Computed values

At the DD-RSH-CAM level, Cs2O8IBr (I-4m2) (+1% biaxial strain in the (001) plane) shows a calculated VBM–CBM gap of 8.20 eV.

At the rev-vdW-DF2 level, AgAl3Ba2 (#166) shows a formation energy per atom of -0.25 eV atom⁻¹.

According to MACE-MPA-0+D3(BJ) (machine-learned potential), BaCd2Pb3S6 (#12) has a formation energy per atom of -0.86 eV atom⁻¹.

According to GW (G0W0@r2SCAN), ordered Sr0.5Ca0.5SbO2Cl (#38) has a calculated VBM–CBM gap of 4.90 eV.

According to SevenNet-l3i5 (machine-learned potential), CdPb3S3Te (#47) has a cell volume per atom of 27.7 Å³/atom.

According to SevenNet-l3i5+D3(BJ) (machine-learned potential), As5Ga4In2P (#25) (-3.6% strain applied along the [001] axis) (remark: without LO-TO splitting) has a highest phonon wavenumber at q = 0 (without LO–TO splitting) of 351 cm⁻¹.

In experiments on CdO3Si (P21/c), the volume is 12.62 Å³/atom (293 K, diffraction). According to HSE06 hybrid DFT, CdO3Si (#148) has a cell volume per atom of 10.3 Å³/atom.

According to evGW0@r2SCAN, ordered Hg0.25Zn0.75Se0.25Te0.75 (#160) (at 3 GPa) has a calculated minimum direct energy gap of 0.905 eV.